DFT results

Ba2Te3 (space group I41md), (110) slab, 9.4 Å film by WC => ionization potential 4.3 eV
NaCl-type CsI, (001) slab, 11.4 Å film by r²SCAN => ionization potential 5.7 eV [experimental value: CsI (Pm-3m): ionisation energy 6.45 eV (photoelectric threshold)]
NaSc2AgO4 (space group C2/m), (010) slab, 8.0 Å film by LDA => ionization potential 5.2 eV
InGa5Te6 (space group Cm), nanosheet, 2 layers by rev-vdW-DF2 => ionization potential 5.1 eV
WSTe (space group R3m), nanosheet, 2 layers by HSE (remark: doubtful) => ionization potential 6.0 eV
Pb3SSeTe (space group P3m1), (11-20) slab, 4.3 Å film by GGA-PBE => ionization potential 4.8 eV
1T-SnS2, nanosheet, 3 layers by PBE+D3(BJ) => ionization potential 6.7 eV [experimental value: SnS2 (P-3m1): ionisation energy 6.44 eV (single crystal, 300 K, slight surface contamination, possible band bending, XPS)]
CdPbSSe (space group R3m), (11-20) surface, 8.2 Å film by HSE06@PBE => ionization potential 5.3 eV
Bi3SbSe2Te4 (space group Pm), nanosheet, 1 layer by LDA (remark: doubtful) => ionization potential 5.5 eV
ordered Zr0.5Ti0.5O2 (space group P2/c), (001) slab, 10.3 Å film by r²SCAN => ionization potential 6.5 eV
3R-WS2 (space group R3m), nanosheet, 2 layers by PBE+D3(BJ) (remark: doubtful) => ionization potential 5.2 eV [experimental value: WS2 (R3m): ionisation energy 5.74 eV (film, 1 layer)]
diamond cubic Sn, (001) slab, 11.6 Å film, hydrogen-capped by r²SCAN+SOC => ionization potential 4.8 eV